As measured, unstrained NiS (phase not stated) has a density of 5.5 g/cm³ (298 K, hexagonal). At the DFT (PBEsol) level, NiS (Fm-3m) (-1% biaxial strain in the (001) plane) shows a density of 6.058 g/cm³, a mean distance to the nearest neighbour of 2.305 Å, a shortest distance from Ni to its first shell of neighbours of 2.305 Å, a longest distance from Ni to its first shell of neighbours of 2.341 Å and a strain normal to the (001) plane of 0.579 %.

According to DFT (PBEsol), LiCuSb (P63mc) has a volume of 17.4 Å³/atom.

When ZnSe (F-43m) is measured, the electronic permittivity is 5.7 and the refractive index is 2.41 (at 10600 nm). According to DFT (PBEsol), zinc-blende ZnSe (remark: doubtful) has a mean electronic relative permittivity of 7.529 and a long-wavelength refractive index (mean over directions) of 2.744.

As measured, unstrained TiO2 (anatase, I41/amd) has a highest zone-centre phonon of 639 cm⁻¹ (powder, Raman). According to Buckingham (force field), anatase TiO2 (-2% uniaxial strain along [110]) (remark: without LO-TO splitting) has a highest zone-center phonon of 847 cm-1.

At the DFT (r2SCAN) level, BiFePbBaO6 (F-43m) (spins alternating (001) planes) shows a largest spin moment on one atom of 3.172 μB.

At the RPBE level, Ni2PtFe (Pmma) (+2.4% uniaxial strain along [100]) shows a density of states within about 0.2 eV of the Fermi level of 0.719 states/eV per atom, a spin polarisation near the Fermi level of -56.13 % and a largest spin moment on one atom of 3.005 μB.

According to GFN1-xTB (tight binding), AlGaIn2N4 (P3m1) (P3m1 order with 30% unlike pairs) has an energy relative to the P3m1 order with 40% unlike pairs of 2.286 meV/atom.

According to PBE+U, Ni6Pd3Gd5As7 (P-6) has a largest spin moment on one atom of 6.900 μB.

According to PET-MAD-S 1.6 (machine-learned potential), PbAu4P10 (R3m) has a shear modulus (Hill average) of 39.04 GPa, a Young's modulus (Hill average) of 100.3 GPa, an elastic constant C11 of 128.7 GPa, an elastic constant C12 of 43.66 GPa, an elastic constant C13 of 49.32 GPa and an elastic constant C33 of 161.4 GPa.

At the DFT (PBE) level, SnC (R3m) shows a formation energy of 0.75 eV/atom.

According to rSCAN, TiNbSrBaO6 (P4mm) (+2.4% biaxial strain in the (001) plane) has a density of states within about 0.2 eV of the Fermi level of 0.220 states/eV per atom.

When GaAl2N3 (alloy, P63mc) is measured, the band gap is 4.87 eV (film, optical transmittance and reflectance). According to DFT-LDA, GaAl2N3 (P3m1) has a calculated smallest direct gap of 3.061 eV.

At the PET-OMat-S (machine-learned potential) level, AlRhCu (Pmmm) shows a shear modulus (Hill average) of 49.29 GPa, a Young's modulus (Hill average) of 130.5 GPa, a Poisson's ratio (Hill average) of 0.324, a longitudinal speed of sound in a polycrystal of 5.356 km/s, a transverse speed of sound in a polycrystal of 2.732 km/s and an elastic Debye temperature of 360.1 K.

According to PET-OMat-S (machine-learned potential), Cu3PTe4 (I-42m) has a formation energy of -0.02 eV/atom.

When unstrained FeNi3 (Cu3Au type, Pm-3m) is measured, the saturation moment per atom is 1.2 μB (ordered, approximate). At the DFT (PBE) level, L12 FeNi3 (+1.2% biaxial strain in the (001) plane) shows a magnetic moment of 1.19 μB/atom.

At the PBE0@PBE level, AuPSn2O6 (Pmm2) shows a calculated band gap of 1.83 eV.

According to RPBE, Al2GaP2As (Cm) has an electron effective mass of 0.28 m_e.

According to PW91, CdPbTe2 (P3m1) has a calculated smallest direct gap of 1.405 eV.

At the DFT (r2SCAN) level, SnTiCa2O6 (P4/mmm) (at 9 GPa) shows a calculated band gap of 2.46 eV.

According to HSE06@PBE, AlGaN2 (Cm) has a calculated smallest direct gap of 4.014 eV.

According to DFT (r2SCAN), NbTa3O10 (Amm2) has an electron effective mass of 0.91 m_e.

At the DFT (PBEsol) level, BaAl2TiO6 (P4/mmm) shows a volume of 10.3 Å³/atom.

At the GFN1-xTB (tight binding) level, Ge7Si (Cmm2) (+2% biaxial strain in the (001) plane) shows a volume of 24.6 Å³/atom.

According to DFT (PBEsol), Y3Ge6N11 (P4bm) (+0.5% biaxial strain in the (001) plane) has a strain normal to the (001) plane of -0.058 %.

According to PET-OMat-S (machine-learned potential), Zr2TiHfO8 (I-42m) (+1.5% biaxial strain in the (001) plane) has a volume of 11.4 Å³/atom.

According to DFT (PBE), ZrSc2BaS4 (C2/m) (-0.75% biaxial strain in the (001) plane) has a lattice constant a of 11.99 Å, a lattice constant b of 3.698 Å, a lattice constant c of 8.153 Å, a density of 4.162 g/cm³, a mean distance to the nearest neighbour of 2.609 Å and a shortest distance from Zr to its first shell of neighbours of 2.653 Å.

Measurements on Co5La (P6/mmm) find a saturation moment per atom of 1.18 μB (CaCu5 type, 4.2 K). According to DFT (r2SCAN), CaCu5-type Co5La has a magnetic moment of 1.32 μB/atom.

According to DFT (PBE), Ru2SrBaO6 (Amm2) (-0.75% biaxial strain in the (100) plane) has a longest distance from O to its first shell of neighbours of 2.064 Å and a strain normal to the (100) plane of 0.446 %.

At the DFT (PBE) level, MoWO4 (P21/c) (on the lattice of WVO4) shows a density of states within about 0.4 eV of the Fermi level of 0.504 states/eV per atom, a spin polarisation near the Fermi level of -3.35 % and a largest spin moment on one atom of 0.614 μB.

At the revPBE+D3 level, In3PSb2 (Imm2) (-0.75% uniaxial strain along [100]) shows a volume of 32.3 Å³/atom.

Experiment gives unstrained SnTe (rock-salt, Fm-3m) a band gap of 0.3 eV (0 K, direct). At the DFT (r2SCAN) level, SnTe (R-3m) (on the lattice of GeTe) shows a calculated band gap of 0.00 eV.

At the PET-OMat-S (machine-learned potential) level, Ti2NbPt (Fm-3m) shows a formation energy of -0.55 eV/atom.